Simulation summary

[mBEEF] Nb5Se2 [I4/mmm], with the lattice vectors of Nb5Te2: computed energy band gap = 0.00 eV
[DFT-LDA] CH6BF4N3 [R3m], under 2 GPa pressure: electron band mass = 2.29 m_0
[HSE06 hybrid DFT] half-Heusler TiPtGe [F-43m], +1.2% shear deformation between [001] and [110]: computed energy band gap = 1.60 eV
[SevenNet-l3i5 (machine-learned potential)] Zr2CuAl [P4/mmm]: K_0 = 103 GPa
[r2SCAN meta-GGA] W2Ir3Co3 [P-6m2]: DOS within ~0.2 eV of E_F = 0.465 states/eV per atom, electron spin polarization in an energy window around E_F = 8.42 %, highest spin moment of any atom = 1.308 μ_B
[TM] MnCr2SnSe6 [R3]: computed energy band gap = 0.00 eV
[r2SCAN meta-GGA] PuIr3B2 [P6/mmm], +0.8% equibiaxial strain in (0001): mean atomic volume = 13.6 Å³ per atom
[HSE06 hybrid DFT] tin disulfide [Fd-3m], under 1 GPa pressure: computed energy band gap = 2.13 eV [expt.: SnS2 (phase not stated) at ambient pressure: band gap 2.18 eV (bulk)]
[rVV10] C7H3F2N [P2_1/m]: mean atomic volume = 11.3 Å³ per atom [expt.: volume 11.80 Å³/atom (172 K, diffraction)]
[HISS] Ge13SiC2 [Cm], -3% [001] uniaxial strain, lateral dimensions fixed (remark: doubtful: the k-points may have missed a band edge, or a crossing of bands): computed energy band gap = 0.16 eV
[MS-B86bl] Hf3FeRh2 [P4/mmm]: DOS within ~0.2 eV of E_F = 0.708 states/eV per atom, electron spin polarization in an energy window around E_F = 21.06 %, highest spin moment of any atom = 1.341 μ_B
[DFT (PBEsol)] Ru6CoNi [Pm-3]: DOS within ~0.2 eV of E_F = 1.303 states/eV per atom, electron spin polarization in an energy window around E_F = 7.75 %, highest spin moment of any atom = 0.853 μ_B
[PBEsol+DMFT] tetragonal TaRu: max. long-lived d moment (PM state) = 0.111 μ_B, maximum instantaneous local moment of a d shell = 1.501 μ_B, effective mass enhancement = 1.078
[r2SCAN meta-GGA] In8N7Sb [P-4m2]: mean atomic volume = 17.4 Å³ per atom
[DFT (PBEsol)] Fe2PtB2 [P4/mbm], with the lattice vectors of Fe2NiB2: DOS within ~0.2 eV of E_F = 0.809 states/eV per atom, electron spin polarization in an energy window around E_F = -20.69 %, highest spin moment of any atom = 1.261 μ_B, μ_orb of the most magnetic element = -0.001 μ_B
[r2SCAN meta-GGA] Pt3CuAl2 [P3m1]: ρ = 13.43 g/cm^3, average nearest-neighbor distance = 2.535 Å, lattice parameter a = 2.857 Å, c = 12.30 Å, average nearest-neighbor distance at the 12-coordinate Pt site = 2.779 Å
[DFT (PBEsol)] V7Ag [I4/mmm]: DOS within ~0.2 eV of E_F = 1.052 states/eV per atom
[rVV10] neptunyl fluoride [R-3m]: lattice parameter a = 4.235 Å, c = 14.88 Å, ρ = 6.620 g/cm^3, average nearest-neighbor distance = 2.043 Å, shortest O nearest-neighbour distance = 1.774 Å, longest O bond length in the first coordination shell = 1.774 Å [expt.: a = 4.178, c = 15.8 Å (UO2F2 type), density 6.41 g/cm³ (rhombohedral)]
[WC] CaAgBi [P4/nmm]: heat of formation = -0.58 eV atom⁻¹
[DFT (PBEsol)] Zr2Pt2GaAl [P-6m2], +6.75% shear deformation between [1-100] and [0001]: computed energy band gap = 0.00 eV
[r2SCAN meta-GGA] TiTaIrNi5 [Pmm2], -1.5% biaxial strain in the (010) plane, other dimensions held: average nearest-neighbor distance = 2.510 Å, shortest Ir nearest-neighbour distance = 2.532 Å, longest Ir bond length in the first coordination shell = 2.629 Å
[DFT-LDA] germanium tetrabromide [C2/c], under 8 GPa pressure: hole effective mass (harmonic mean over directions) = 0.547 m_0
[r2SCAN+D3(BJ)] germanium tetrafluoride [C2/c] (remark: doubtful): mean atomic volume = 13.9 Å³ per atom [expt.: GeF4 (I-43m): volume 16.50 Å³/atom (diffraction)]
[DFT (PBEsol)] Ti2TaNbNi2Si10 [I4/mmm]: heat of formation = -0.34 eV atom⁻¹